Formula  Space group  Method  Result  experimental value
SrO$_{2}$ (strontium peroxide)  Immm  DFT-HSE06  volume 15.2 Å³/atom  SrO2 (I4/mmm): volume 13.76 Å³/atom (diffraction)
double perovskite Ca$_{2}$CrTaO$_{6}$  -  r²SCAN+U  density 5.92 g/cm³; energy above competing phases -28 meV/atom  -
Bi3InS6  R3m  a fit to the RPA's screening (on r²SCAN's bands)  inverse range of the screening 1.22 Å⁻¹  -
Ga$_{2}$SbSe  P4/mmm  r²SCAN+rVV10  formation energy -0.21 eV/atom  -